DFT results

monoclinic GaAlN₂ (Cm, no. 8), neutral aluminum vacancy defect (v_Al) (site 1 of 2), under -3.6% of biaxial strain in the (100) plane ({0001} on the underlying hexagonal axes), 32-atom cell
functional: GGA-PBE
mean outward shift of the defect site's first shell of neighbours: 0.198 Å
largest shift of a host atom: 0.274 Å

monoclinic PtPdSi₂ (Cc, no. 9)
functional: GGA-PBE
lattice constant a: 7.101 Å
lattice constant b: 12.15 Å
lattice constant c: 5.640 Å
β of the conventional cell: 90.05 °

zinc-blende ZnS(110) (F4̄3m, no. 216), 5.8 Å film
functional: HSE06@PBE
ionization energy: 6.9 eV
lab value: ionisation energy 7.5 eV ((110) face, photoemission)

In2Ga2P2SbAs (Pm)
functional: LDA
calculated band gap: 0.0 eV

CdO, (110) film, about 9 Å thick
functional: GGA-PBEsol
electron affinity: 5.2 eV

MoRu (P-6m2), (11-20) surface, 9.6 Å film
functional: GGA-PBEsol
work function: 4.4 eV

NiPd2Co (P-6m2)
functional: GGA-PBE
density of states within about 0.4 eV of the Fermi level: 1.380 states/eV per atom
spin polarisation near the Fermi level: -71.35 %
largest spin moment on one atom: 1.987 μB

triclinic Mg₂Zn₂Si₄P₅N₃ (P1, no. 1)
functional: HSE
calculated band gap: 2.0 eV